Computed values

formula	symmetry	method	result	experimental value
YB2C2	Pbcn	PBEsol, quasi-harmonic to first order	mean linear thermal expansion at 300 K by PBEsol 4.1 10⁻⁶/K; mean linear thermal expansion from 300 to 1000 K by PBEsol 5.7 10⁻⁶/K; mean Grüneisen parameter at 300 K by PBEsol 0.97; thermal pressure coefficient at 300 K by PBEsol 2.04 MPa/K	-
LaBC5	Amm2	PBEsol, quasi-harmonic to first order	mean linear thermal expansion at 300 K by PBEsol 5.3 10⁻⁶/K; mean linear thermal expansion from 300 to 1000 K by PBEsol 6.5 10⁻⁶/K; mean Grüneisen parameter at 300 K by PBEsol 1.14; thermal pressure coefficient at 300 K by PBEsol 2.18 MPa/K	-
fluorite-type ScH2	-	PBEsol, quasi-harmonic to first order	mean linear thermal expansion at 300 K by PBEsol 7.3 10⁻⁶/K; mean linear thermal expansion from 300 to 1000 K by PBEsol 13.2 10⁻⁶/K; mean Grüneisen parameter at 300 K by PBEsol 1.06	-
NbO	Pm-3m	PBEsol, quasi-harmonic to first order	mean linear thermal expansion at 300 K by PBEsol 5.2 10⁻⁶/K; mean linear thermal expansion from 300 to 1000 K by PBEsol 6.4 10⁻⁶/K; mean Grüneisen parameter at 300 K by PBEsol 1.49	linear thermal expansion coefficient = 4.8 10⁻⁶/K (295 to 1123 K, quoted in a table)
Ag3Tl7	P6_3mc	PBEsol, quasi-harmonic to first order	mean linear thermal expansion at 300 K by PBEsol 32.6 10⁻⁶/K; mean Grüneisen parameter at 300 K by PBEsol 2.58; thermal pressure coefficient at 300 K by PBEsol 4.29 MPa/K	-
Er2Pd6Be	Fm-3m	PBEsol, quasi-harmonic to first order	mean linear thermal expansion at 300 K by PBEsol 11.2 10⁻⁶/K; mean linear thermal expansion from 300 to 1000 K by PBEsol 11.9 10⁻⁶/K; mean Grüneisen parameter at 300 K by PBEsol 2.04; thermal pressure coefficient at 300 K by PBEsol 4.98 MPa/K	-
rock-salt ScSb	-	PBEsol, quasi-harmonic to first order	mean linear thermal expansion at 300 K by PBEsol 10.7 10⁻⁶/K; mean linear thermal expansion from 300 to 1000 K by PBEsol 11.2 10⁻⁶/K; mean Grüneisen parameter at 300 K by PBEsol 1.41	-
LiMoN2	R3m	PBEsol, quasi-harmonic to first order	mean linear thermal expansion at 300 K by PBEsol 13.7 10⁻⁶/K; mean linear thermal expansion from 300 to 1000 K by PBEsol 16.0 10⁻⁶/K; mean Grüneisen parameter at 300 K by PBEsol 1.76; thermal pressure coefficient at 300 K by PBEsol 5.91 MPa/K	-
InGe3Si6	I-4m2	PBEsol, quasi-harmonic to first order	mean linear thermal expansion at 300 K by PBEsol 2.9 10⁻⁶/K; mean linear thermal expansion from 300 to 1000 K by PBEsol 3.8 10⁻⁶/K; mean Grüneisen parameter at 300 K by PBEsol 0.41	-
Ta2WB2	P4/mbm	PBEsol, quasi-harmonic to first order	mean linear thermal expansion at 300 K by PBEsol 4.8 10⁻⁶/K; mean linear thermal expansion from 300 to 1000 K by PBEsol 5.7 10⁻⁶/K; mean Grüneisen parameter at 300 K by PBEsol 1.59	-
LiNi2Ga3	Immm	PBEsol, quasi-harmonic to first order	mean linear thermal expansion at 300 K by PBEsol 20.6 10⁻⁶/K; mean Grüneisen parameter at 300 K by PBEsol 2.36; thermal pressure coefficient at 300 K by PBEsol 7.35 MPa/K	-
RbHgAs	P6_3/mmc	PBEsol, quasi-harmonic to first order	mean linear thermal expansion at 300 K by PBEsol 24.3 10⁻⁶/K; mean Grüneisen parameter at 300 K by PBEsol 1.37	-
Sc2Mo3GaSi3	P-1	PBEsol, quasi-harmonic to first order	mean linear thermal expansion at 300 K by PBEsol 7.1 10⁻⁶/K; mean linear thermal expansion from 300 to 1000 K by PBEsol 7.9 10⁻⁶/K; mean Grüneisen parameter at 300 K by PBEsol 1.53; thermal pressure coefficient at 300 K by PBEsol 3.62 MPa/K	-
AlB2-type ZrB2	P6/mmm	PBEsol, quasi-harmonic to first order	mean linear thermal expansion at 300 K by PBEsol 4.9 10⁻⁶/K; mean linear thermal expansion from 300 to 1000 K by PBEsol 6.6 10⁻⁶/K; mean Grüneisen parameter at 300 K by PBEsol 1.35; thermal pressure coefficient at 300 K by PBEsol 3.56 MPa/K	linear thermal expansion coefficient = 5.69 10⁻⁶/K (298 to 773 K)
TlCu3Te3	Immm	PBEsol, quasi-harmonic to first order	mean linear thermal expansion at 300 K by PBEsol 24.2 10⁻⁶/K; mean Grüneisen parameter at 300 K by PBEsol 1.32; thermal pressure coefficient at 300 K by PBEsol 2.19 MPa/K	-
GaAl4	Cmcm	PBEsol, quasi-harmonic to first order	mean linear thermal expansion at 300 K by PBEsol 23.2 10⁻⁶/K; mean Grüneisen parameter at 300 K by PBEsol 2.16	-